Task: estimate the PBE+D3(BJ) result for a 2D sheet of ordered In₀.₇₅Ga₀.₂₅Se [Pm] (1 ML).
Answer: ⟨dNN⟩ 2.589 Å, vertical distance between the top and bottom atoms 5.375 Å, lattice parameter a 3.957 Å and unit cell dimension b 6.867 Å

Task: estimate the LDA result for a neutral B interstitial in FeCoNi [Imm2] (27-atom cell, from the pure elements).
Answer: formation enthalpy 0.11 eV

Task: estimate the PBE result for NaNCO [Cm].
Answer: lattice parameter a 6.379 Å, unit cell dimension b 3.682 Å, lattice constant c 5.492 Å, mass per unit volume 1.815 g/cc, ⟨dNN⟩ 1.522 Å and mean interatomic distance between sodium and its 6 nearest neighbouring atoms 2.503 Å

Task: estimate the r2SCAN result for the P(Se) defect (next to 1 Hg and 3 Mg) in ordered Mg₀.₅Hg₀.₅Se [R3m] (sublattice concentration 1/14).
Answer: ΔE_sub 2.55 eV

Task: estimate the r2SCAN result for a (111) film of YIn3 (about 11 Å thick) (remark: doubtful).
Answer: DOS near EF (about ±0.2 eV) 0.464 states/eV per atom

Q: What does PBE give for fct iron platinum (101) (6.5 Å thick) (remark: doubtful: it includes the strain energy of another functional's geometry)?
A: The surface energy γ is 1.93 J/m^2.

Task: estimate the HSE06@PBE result for Li₃Ga₂AlO₆ [C2/m].
Answer: computed electronic band gap 6.60 eV

Task: estimate the PBEsol result for ZnCd₅S₆ [P31m].
Answer: computed electronic band gap 1.19 eV

Task: estimate the rSCAN result for SnGe [P63mc].
Answer: DOS near EF (about ±0.4 eV) 0.045 states/eV per atom

Task: estimate the PBEsol result for the Pd(Co) defect in Mo₃CoB₃ [Cmcm] (sublattice concentration 1/6).
Answer: lattice parameter a 3.154 Å, unit cell dimension b 8.421 Å, lattice constant c 10.74 Å, average nearest-neighbor distance at the 4-coordinate dopant site 2.144 Å and atomic volume change ΔΩ/Ω0 1.346 %

Q: What does PBE give for GdEuO₂ (112̄0) [R3m] (7.7 Å thick)?
A: The electron affinity (EA) is 2.34 eV.

Q: What does PBEsol give for a 2D sheet of W₂Mo₂SeS₃Te₄ (remark: doubtful)?
A: The electron affinity (EA) is 4.59 eV.

Task: estimate the mBJ result for rock-salt magnesium selenide [Fm3̄m].
Answer: computed largest eigenvalue gap in the neighborhood of the Fermi level 2.774 eV and computed energy gap between occupied and unoccupied states 2.774 eV
As measured, MgSe (zinc blende, F-43m) has a band gap of 4.05 eV (300 K).

Q: What does PBE give for the (010) surface of ScGaAl2N4 [Cm] (6.5 Å film)?
A: The electron affinity (EA) is 2.77 eV.

Q: What does MACE-MPA-0 (machine-learned potential) give for a (111) slab of cesium hexaiodozirconate (Cs₂ZrI₆) [Fm3̄m] (13.3 Å thick)?
A: The surface energy γ is 0.02 J/m^2.

Task: estimate the PBEsol result for AuAg₃ (0001) [P6₃/mmc] (9.4 Å thick).
Answer: ⟨dNN⟩ 2.857 Å, slab thickness d between the centres of the outermost atoms 7.022 Å and shortest interatomic distance 2.856 Å

Task: estimate the r2SCAN result for the N(O) defect (next to 3 Mg and 3 Zn) in Mg₂ZnO₃ [P3̄m1] (+3% equibiaxial strain in (0001) ∥ cubic {111}, replacing 1 in every 12) (remark: doubtful: it includes the strain energy of another functional's geometry).
Answer: ΔE_sub 5.35 eV

Q: What does r2SCAN give for the (101) surface of rutile MgF2 [P42/mnm] (10.3 Å film)?
A: The ⟨dNN⟩ is 1.943 Å, the slab thickness d between the centres of the outermost atoms is 9.059 Å and the shortest interatomic distance is 1.890 Å.

Task: estimate the HSE06 result for the V(O)× defect (next to 4 Cr) in a sheet of Cr₃AlO₄Cl₄ (24 atoms/cell) (remark: doubtful).
Answer: electron affinity (EA) 4.72 eV

Task: estimate the PET-MAD-S 1.6 (machine-learned potential) result for PtCuAl₃ (112̄0) [P3m1] (8.5 Å thick).
Answer: surface energy γ 1.42 J/m^2

Task: estimate the PBE result for the Ga(Si) defect (next to 2 Si and 2 Sn) in ordered Sn₀.₂₅Si₀.₇₅ [P4̄m2] (sublattice concentration 1/24) (remark: doubtful).
Answer: ΔE_sub 0.09 eV

Q: What does MACE-MPA-0 (machine-learned potential) give for AlB2-type scandium diboride [P6/mmm]?
A: The atomic volume is 10.0 A^3/atom.
As measured, ScB2 (P6/mmm) has a volume of 10.08 Å³/atom (diffraction).

Task: estimate the PBE result for CuIn₂S₄ [Fd3̄m] (remark: doubtful: it includes the strain energy of another functional's geometry).
Answer: ΔHf -0.41 eV atom⁻¹

Q: What does HSE06 give for a sheet of MoSeTe [Cm] (3 layers) (remark: doubtful)?
A: The electron affinity (EA) is 3.74 eV.